Within r2SCAN, CdZn3S2Se2 (P3m1) is found to have a mean atomic volume of 22.5 Å³/atom.
Hf2N2O (Cmc2_1) was studied in PBE, where its mean atomic volume equals 20.3 Å³/atom.
In the lab, unstrained Tl (P63/mmc) shows a volume of 28.57 Å³/atom (297 K, diffraction). α-Tl (ε_biax = -0.5% in the (0001) plane) was studied in PET-OMAD-S (machine-learned potential), where its mean atomic volume equals 28.4 Å³/atom.
Within GFN1-xTB (tight binding), Sn3SiGe2 (Imm2) (ε_biax = -1% in the (001) plane) is found to have a mean atomic volume of 28.0 Å³/atom.
Ag2MgGeS4 (Ama2) was studied in MACE-MPA-0+D3(BJ) (machine-learned potential), where its mean atomic volume equals 22.0 Å³/atom.
Within GFN1-xTB (tight binding), SnBi2Se4 (F222) is found to have a mean atomic volume of 25.5 Å³/atom.
In experiments on Co (Fm-3m), the volume is 11.13 Å³/atom (diffraction). Within SevenNet-l3i5 (machine-learned potential), Co (Fm-3m) is found to have a mean atomic volume of 10.9 Å³/atom.
InGaSSe (P-6m2) was studied in r2SCAN+D3(BJ), where its mean atomic volume equals 25.5 Å³/atom.
Experiment gives Zn (P63/mmc) a volume of 15.21 Å³/atom (diffraction). Within rSCAN, Zn (I-43d) is found to have a mean atomic volume of 15.3 Å³/atom.
Ti2Ni2GeSi3 (Pm) was studied in SevenNet-l3i5 (machine-learned potential) (remark: doubtful: it relaxed to a cell whose proportions differ from the given one's by over 8%), where its mean atomic volume equals 14.3 Å³/atom.
NaLaTa2O6 (P4/mmm) (ε_biax = +1% in the (110) plane) was studied in PET-OMAD-S (machine-learned potential), where its mean atomic volume equals 12.8 Å³/atom.
HfCo2P12 (C2/c) was studied in PBE, where its mean atomic volume equals 15.4 Å³/atom.